Computed values

When the (100) surface of LiFeP (P4/nmm) (7.3 Å film) is calculated with r2SCAN+rVV10 (remark: doubtful), the density of states within about 0.2 eV of the Fermi energy is 0.650 states/eV per atom.

When a nanosheet of aluminium nitride is calculated with HSE06, the computed E_g is 3.97 eV.

When the (100) Mn2SiGe surface (P2_1, no. 4) (slab thickness = 9.3 Å) is calculated with PBE, the density of states within about 0.2 eV of the Fermi energy is 0.646 states/eV per atom, the degree of spin polarisation around E_F is -10.04 % and the largest atomic spin magnetic moment is 2.923 Bohr magnetons.

We ran PBEsol on FeNi (Pm-3m, no. 221) and found that its density of states within about 0.4 eV of the Fermi energy is 1.502 states/eV per atom, its degree of spin polarisation around E_F is -77.86 % and its largest atomic spin magnetic moment is 2.701 Bohr magnetons. When FeNi (alloy, Fm-3m) is measured, the ordered moment is 2.6 μB (for Fe, neutron diffuse scattering).